Simulation summary

Within DFT (PBE), HfW3Mo2N6 (space group C2/m) (-2.4% equibiaxial strain in (001)) is found to have a volume of 10 Å³/atom.
ScGaTe3 (space group P3m1) was studied in r2SCAN+D3(BJ), where its density equals 5.186 g/cm³, its mean distance to the nearest neighbour equals 2.747 Å, its lattice constant a equals 4.158 Å, its lattice constant c equals 10.64 Å and its mean distance from the Ga site to its 6 nearest neighbours equals 2.868 Å.
CsCl-type AgLa (space group Pm-3m) was studied in PET-MAD-S 1.6 (machine-learned potential), where its volume equals 27 Å³/atom. When it is measured, the volume is 26.58 Å³/atom (diffraction).
Fe2IrNi (space group P4/mmm) was studied in DFT (PBEsol), where its magnetic moment equals 1.9 μB/atom.